{"formula": "NbAg", "sg": "#221", "xc": "r²SCAN+rVV10", "DOS within ~0.2 eV of EF [states/eV per atom]": 0.688, "mean carrier speed at the Fermi energy [10⁵ m/s]": 3.568, "relative total energy (Cmmm phase taken as zero) [meV/atom]": 294.6}
{"formula": "Sr2TiNbO6", "sg": "#123", "case": "biaxially strained by +1.6% in the (110) plane, cell otherwise fixed", "xc": "WC", "DOS within ~0.2 eV of EF [states/eV per atom]": 0.218, "elastic strain energy [meV/atom]": 8.586, "mean in-plane stress σ∥ (positive = tensile) [GPa]": 6.601}
{"formula": "Mn2FeCo", "sg": "#47", "case": "under biaxial strain of +1.5% in the (001) plane", "xc": "PBE", "DOS within ~0.2 eV of EF [states/eV per atom]": 1.220, "mean carrier speed at the Fermi energy [10⁵ m/s]": 2.254, "spin polarisation in the vicinity of the Fermi level [%]": 49.90, "maximum site-projected spin moment [Bohr magnetons]": 2.266}
{"formula": "Zr4CN3", "sg": "#65", "xc": "PBEsol", "DOS within ~0.2 eV of EF [states/eV per atom]": 0.282}
{"formula": "rock-salt hafnium nitride", "sg": "#225", "xc": "PBEsol", "DOS within ~0.2 eV of EF [states/eV per atom]": 0.300, "mean carrier speed at the Fermi energy [10⁵ m/s]": 11.00, "G_VRH [GPa]": 170.3, "Young's modulus (Voigt–Reuss–Hill average) [GPa]": 428.2, "elastic stiffness constant C11 [GPa]": 657.0, "elastic stiffness constant C12 [GPa]": 112.1, "expt.": "shear modulus 202 GPa (cubic), Young's modulus 464 GPa (NaCl type), C11 679 GPa (295 K, neutron scattering), C12 119 GPa (295 K, neutron scattering)"}
{"formula": "NiAs-type chromium antimonide", "xc": "PBE", "DOS within ~0.2 eV of EF [states/eV per atom]": 0.563, "spin polarisation in the vicinity of the Fermi level [%]": 30.69, "maximum site-projected spin moment [Bohr magnetons]": 2.798, "expt.": "ordered moment 2.8 μB (NiAs type, for Cr, neutron diffraction)"}
{"formula": "Ta3W4Ag", "sg": "#6", "xc": "revPBE", "DOS within ~0.2 eV of EF [states/eV per atom]": 0.717}
{"formula": "TaRuCoPt", "sg": "P4mm", "xc": "PBEsol", "DOS within ~0.2 eV of EF [states/eV per atom]": 1.033, "mean carrier speed at the Fermi energy [10⁵ m/s]": 2.289}
{"formula": "MoPtS4", "sg": "#187", "case": "-0.8% uniaxial deformation along [11-20]", "xc": "PBE", "DOS within ~0.2 eV of EF [states/eV per atom]": 0.547}
{"formula": "SmOs3Pb2", "sg": "#191", "case": "under 3 GPa", "xc": "r2SCAN", "DOS within ~0.2 eV of EF [states/eV per atom]": 1.977, "spin polarisation in the vicinity of the Fermi level [%]": 39.12, "maximum site-projected spin moment [Bohr magnetons]": 5.312}
{"formula": "TaMoCo6", "sg": "P-6m2", "case": "-1.5% biaxial strain in the (0001) plane", "xc": "PBE", "DOS within ~0.2 eV of EF [states/eV per atom]": 0.952}
{"formula": "B27 iron monoboride", "case": "under biaxial strain of +1% in the (001) plane", "xc": "PBE", "DOS within ~0.2 eV of EF [states/eV per atom]": 0.796, "spin polarisation in the vicinity of the Fermi level [%]": -68.53, "maximum site-projected spin moment [Bohr magnetons]": 1.272, "elastic strain energy [meV/atom]": 2.240, "mean in-plane stress σ∥ (positive = tensile) [GPa]": 4.966, "expt.": "unstrained FeB (Pnma): ordered moment 1.1 μB (for Fe, 4 K, magnetisation)"}
{"formula": "ordered TiS1.5Se0.5", "sg": "#156", "xc": "GFN1-xTB (tight binding)", "remark": "doubtful: it relaxed to a cell whose proportions differ from the given one's by over 8%", "DOS within ~0.2 eV of EF [states/eV per atom]": 0.487}
{"formula": "GaBNSb", "sg": "P3m1", "xc": "WC", "DOS within ~0.2 eV of EF [states/eV per atom]": 0.139}
{"formula": "TiMoRu2", "sg": "#123", "xc": "PBEsol", "DOS within ~0.2 eV of EF [states/eV per atom]": 0.753, "mean carrier speed at the Fermi energy [10⁵ m/s]": 4.357, "G_VRH [GPa]": 110.8, "Young's modulus (Voigt–Reuss–Hill average) [GPa]": 292.1, "elastic stiffness constant C11 [GPa]": 446.5, "elastic stiffness constant C12 [GPa]": 147.7}
{"formula": "Pt3PdGe2Si2", "sg": "#6", "case": "under 4 GPa", "xc": "PW91", "DOS within ~0.2 eV of EF [states/eV per atom]": 0.252}
{"formula": "PtNi3Si4", "sg": "#6", "case": "under biaxial strain of -1.5% in the (100) plane", "xc": "PBE", "DOS within ~0.2 eV of EF [states/eV per atom]": 0.293, "elastic strain energy [meV/atom]": 5.479, "mean in-plane stress σ∥ (positive = tensile) [GPa]": -4.416}
{"formula": "Co2Cu", "sg": "#123", "xc": "PBEsol", "DOS within ~0.2 eV of EF [states/eV per atom]": 1.455, "mean carrier speed at the Fermi energy [10⁵ m/s]": 2.331, "spin polarisation in the vicinity of the Fermi level [%]": -80.04, "maximum site-projected spin moment [Bohr magnetons]": 1.765}
{"formula": "InGa3P2Sb2", "sg": "#160", "case": "lattice parameters set to InAl3P2Sb2 values", "xc": "PBEsol", "remark": "doubtful", "DOS within ~0.2 eV of EF [states/eV per atom]": 0.032}
{"formula": "ordered W0.5Mo0.5N", "sg": "#25", "case": "sheared by +1.5% between the [001] and [100] axes", "xc": "LDA", "DOS within ~0.2 eV of EF [states/eV per atom]": 0.517}
{"formula": "Pt2AuAg", "sg": "C2/m", "case": "+1.12% shear strain between [100] and [010]", "xc": "PBEsol", "DOS within ~0.2 eV of EF [states/eV per atom]": 0.490, "elastic strain energy [meV/atom]": 0.191, "stress in shear [GPa]": 0.363}
{"formula": "Hf4C3N", "sg": "R-3m", "xc": "PBE", "DOS within ~0.2 eV of EF [states/eV per atom]": 0.151}
{"formula": "Fe2Pt3Ni3", "sg": "#115", "case": "under biaxial strain of -3% in the (001) plane", "xc": "r2SCAN", "DOS within ~0.2 eV of EF [states/eV per atom]": 0.604, "spin polarisation in the vicinity of the Fermi level [%]": -52.70, "maximum site-projected spin moment [Bohr magnetons]": 3.299}
{"formula": "Cu3Co2Ni", "sg": "P-3m1", "xc": "revPBE", "DOS within ~0.2 eV of EF [states/eV per atom]": 0.987, "spin polarisation in the vicinity of the Fermi level [%]": -70.52, "maximum site-projected spin moment [Bohr magnetons]": 1.552}